First-principles data

LDA predicts that BCd2Cl2CsO3 (space group #155) has a bulk modulus B0 of 28 GPa.
r2SCAN predicts that LuO4W (space group #13) (P = 20 GPa) has a longest O–neighbour distance in the first coordination sphere of 2.361 Å and a volume change of -9.243 %.
HSE06 predicts that AlGaTaTi (space group #47) has a bulk modulus B0 of 149 GPa.
PBEsol gives AlCsSi (space group #194) a single-crystal elastic constant C44 of 12.63 GPa, a ν (Hill average) of 0.225, a longitudinal sound velocity vl (polycrystalline) of 4.338 km/s, a polycrystalline transverse sound velocity of 2.584 km/s and a Debye characteristic temperature from elastic data of 269.0 K.
PET-OMAD-S (machine-learned potential) gives Bi4S5Te (space group C2/m) a bulk modulus B0 of 21 GPa.
HSE06 gives Pb4S2Te3Zn (space group #160) a mean atomic volume of 38 Å3/atom.
r2SCAN+SOC gives W (space group Pm-3n) (-0.5% uniaxial strain along [110]) a mean atomic volume of 16 Å3/atom. Experimentally, unstrained W (Pm-3n) has a volume of 16.42 Å³/atom (diffraction).
r2SCAN predicts that AsBaFMg (space group #129) has a lowest optical phonon frequency at Γ (imaginary shown as negative) of 65.69 cm⁻¹, an average lattice thermal conductivity at 300 K of 5.219 W/m-K, a lattice thermal conductivity κ⊥ (normal to c) at 300 K of 6.436 W/m-K and an isotropic average of the lattice thermal conductivity tensor at 300 K in the absence of isotopic disorder of 5.364 W/m-K.
PBEsol+DMFT gives MnRh2Sn (space group I4/mmm) a maximum dynamically screened moment of a d shell in the paramagnetic state of 3.939 μ_B and a max. instantaneous d moment of 4.040 μ_B.
HSE06 gives zinc-blende CdS (+1% biaxial strain parallel to (110)) a calculated minimum direct band gap of 1.821 eV. When unstrained CdS (sphalerite, F-43m) is measured, the band gap is 2.42 eV (298 K).
r2SCAN+SOC predicts that Hf2Mg3 (space group #166) has a ΔHf of 0.0 eV atom⁻¹.
HSE06 gives MnNb2 (space group #140) (remark: without LO-TO splitting) a maximum zone-center phonon frequency (no LO-TO splitting) of 319 cm⁻¹.
PET-OMat-S (machine-learned potential) predicts that Fe3Pt3Sb2As (space group P-6) (on the lattice of Fe3Ni3Sb2As) has a lowest optical phonon frequency at Γ (imaginary shown as negative) of -70.29 cm⁻¹.
vdW-DF3-opt2 gives GePt2Si3 (space group #6) a density of states within about 0.4 eV of the Fermi energy of 0.352 states/eV per atom and a ΔE_mix vs. Pnnm PtGe2 and Pnnm PtSi2 of 1.153 meV atom⁻¹.
PET-OMAD-S (machine-learned potential) gives double perovskite Ba2O6SbSc a longitudinal sound velocity vl (polycrystalline) of 6.420 km/s, a polycrystalline transverse sound velocity of 3.764 km/s and a Debye characteristic temperature from elastic data of 518.1 K.
r2SCAN gives NaO3Os (space group #167) a magnetic moment of 0.0 μB per atom.
r2SCAN predicts that As2Ga2InN (space group #44) (remark: without LO-TO splitting) has a maximum zone-center phonon frequency (no LO-TO splitting) of 443 cm⁻¹.
LDA gives SbRh3 (space group Pm-3m) (+1.2% biaxial strain in the (001) plane) (remark: without LO-TO splitting) a maximum zone-center phonon frequency (no LO-TO splitting) of 235 cm⁻¹.
HISS predicts that MgTaN2 (space group R-3m) has a calculated energy band gap of 0.0 eV.
MS-B86bl gives NiAs-type PtSn a density of states within about 0.4 eV of the Fermi energy of 0.366 states/eV per atom.
PBEsol+DMFT predicts that HgV2O6 (space group C2/m) has a maximum dynamically screened moment of a d shell in the paramagnetic state of 0.054 μ_B and a max. instantaneous d moment of 1.468 μ_B.
r2SCAN gives LaOBr (space group P4/nmm) (at 0.5 GPa) (remark: without LO-TO splitting) a maximum zone-center phonon frequency (no LO-TO splitting) of 453 cm⁻¹.
PBEsol gives Ag2InSe6Sr2Y (space group #8) a calculated energy band gap of 0.4 eV.
r2SCAN gives BeSe4Zn3 (space group #6) an a-axis length of 6.432 Å, a lattice constant b of 3.904 Å, a lattice constant c of 6.784 Å, a ρ of 5.079 g/cc, an avg. NN distance rNN of 2.349 Å and a lattice parameter β (conventional cell) of 90.03 °.